formula	symmetry	system	functional	remark	calculated band gap [eV]	lab value
ZrTiS₄Br₄	C2, #5	-	r2SCANh	-	1.97	-
YBiO₂I₂	P4mm, #99	+1% isotropic strain within the (001) plane	evGW@r2SCAN	-	3.43	-
indium aluminum phosphide (In₃AlP₄)	I4̄2m, #121	-	HSE	-	1.99	In3AlP4 (alloy, P63mc): band gap = 2.05 eV (nanostructure, 300 K, cathodoluminescence)
Mo-Rh compound Mo₃Rh	P6₃/mmc, #194	keeping the Ru₃Rh lattice	HSE	-	0.00	-
barium thallium sulfide (BaTl₂S₄)	Cccm, #66	-	HSE	-	2.48	-
BaFeSeO6	P312	on the lattice of BaFeTeO6	PBE0	doubtful	3.15	-
hafnium gallium carbide (Hf₂GaC)	R3̄m, #166	+1.5% strain along [112̄0], no Poisson relaxation	HSE	-	0.00	-
BaIr₂BP	I4mm, #107	-	r²SCAN	-	0.00	-
Ba-Cd-Au-Zn compound BaCd₂AuZn	I4mm, #107	keeping the BaMg₂AuZn lattice	vdW-DF-cx	-	0.00	-
RbCd₄P₂Bi	R3̄m, #166	-	MS-PBEl	-	0.00	-
rubidium lithium magnesium chloride (RbLiMgCl₄)	I4mm, #107	-	rSCAN	-	4.78	-
2H-TaS₂	-	+1.5% isotropic strain within the (0001) plane	HSEsol	-	0.00	-
SiP	R3̄m, #166	-	revPBE0	-	1.74	SiP (Cmc21): band gap = 1.71 eV
Nb-Au-Ag compound NbAuAg	Cmme, #67	-	HISS	-	0.00	-
zinc nickel arsenide (Zn₂Ni₃As)	R3̄m, #166	-	HSE	-	0.00	-
Cd₂SeTe	Pmn2₁, #31	-	MN12-SX	-	1.21	-
As₄SOSe₄	Cm, #8	-	B3PW91	-	1.70	-
strontium zinc mercury arsenide (Sr₄Zn₃HgAs₄)	P1, #1	-	HSE	-	0.73	-
scandium indium aluminum nitride (Sc₂InAl₂N₅)	R3̄m, #166	external pressure of 8 GPa	Hartree-Fock	-	9.33	-
Ti3S2Se3Te	P3m1	-	HSE12s+SOC	-	0.00	-
indium aluminum arsenide (In₆AlAs₇)	R3m, #160	-	HSE	-	0.60	-
HfNb2Mo	P4/mmm	-	HSE	-	0.00	-
Mg-Sc-Pt-Rh compound MgScPtRh	F4̄3m, #216	-	HISS	-	0.00	-
Ag-In-Sn compound AgIn₂Sn	Cm, #8	-	HSE	-	0.00	-